rev-vdW-DF2 gives tetragonal HfO₂ (-2.4% (100) biaxial strain) a volume of 11 Å³ per atom. Measurements on unstrained HfO2 (P21/c) find a volume of 11.53 Å³/atom (diffraction).

r2SCAN gives In₂AlAsSb₂ (P3m1) a volume of 31 Å³ per atom.

r2SCAN gives AlGe₃C₃N (Pm) a volume of 12 Å³ per atom.

HSE06 gives HgCdSe₂ (Cm) (P = 4 GPa) a computed band gap of 0.8 eV.

PET-OMat-S (machine-learned potential) gives RbAu₂PSe₄ (I222) (P = 1.5 GPa) (remark: without LO-TO splitting) a highest zone-center phonon of 403 cm⁻¹.

SevenNet-0 (machine-learned potential) predicts that Na₂SnF₆ (P3̄1m) has a volume of 14 Å³ per atom.

r2SCAN gives Sr4P2HBr (R-3m) a formation energy of -1.4 eV per atom.

PET-OMAD-S+D3(BJ) (machine-learned potential) predicts that Bi₄Te₃S₃ (Pmn2₁) (+0.75% [010]/[100] shear strain) (remark: doubtful: it relaxed to a cell whose proportions differ from the given one's by over 8%) has an energy relative to the unstrained cell of 0.066 meV/atom and a shear stress of 0.101 GPa.

PBEsol gives Zr5Cr (P4/mmm) a density of states within about 0.2 eV of the Fermi level of 1.385 states/eV per atom, a spin polarisation near the Fermi level of -14.77 %, a shear modulus (Hill average) of 31.88 GPa, a Young's modulus (Hill average) of 86.78 GPa, an elastic constant C11 of 167.0 GPa and an elastic constant C12 of 71.37 GPa.

r2SCAN predicts that Hf₂Zr₄Ga₃N₃ (P1) has a formation energy of -1.2 eV per atom.

r2SCAN gives BaCaCdP₂ (Cmc2₁) a volume of 27 Å³ per atom.

PBEsol gives InGa₂Al₂Sb₅ (R3m) (remark: without LO-TO splitting) a highest zone-center phonon of 320 cm⁻¹.